Simulation summary

compound, space group, case, method, remark, result, measured
Hg4Te3S, Cmmm, -, PBE, -, density 8.716 g/cm³; mean distance to the nearest neighbour 2.883 Å; lattice constant a 7.599 Å; lattice constant b 9.314 Å; lattice constant c 13.11 Å; mean distance from the Hg site to its first shell of neighbours 3.052 Å, -
TiAgAl, P3m1, -, MACE-MPA-0 (machine-learned potential), -, shear modulus (Hill average) 25.94 GPa; Young's modulus (Hill average) 71.25 GPa; elastic constant C11 136.8 GPa; elastic constant C12 82.02 GPa; elastic constant C13 57.18 GPa; elastic constant C33 176.9 GPa, -
B4 Fe2 Mo1, #71, "+2.25% biaxial strain in the (100) plane, other dimensions held", PBE, doubtful, energy relative to the unstrained cell 17.91 meV/atom, -
Ge1 Sc2 Se2 Te2, #5, -, PET-OMat-S (machine-learned potential), -, highest zone-centre vibration of the computed cell 260.4 cm⁻¹; energy relative to the Imm2 order -3.015 meV/atom, -
Ge4 Ni1 Pt2 Ru1, #6, -1.5% uniaxial strain along [010], PBEsol, -, volume 15.1 Å³/atom, -
diphosphorus triselenide, #14, -1.2% uniaxial strain along [100], PBE+D3(BJ), -, longest distance from P to its first shell of neighbours 2.349 Å; mean transverse strain 0.122 %, -
SrTiO3, Amm2, -, PBE, -, volume 12.3 Å³/atom, SrTiO3 (Pm-3m): volume 11.91 Å³/atom (diffraction)
Ag1 Bi1 I6 K2, #225, -, PW91, -, calculated band gap 0.63 eV, -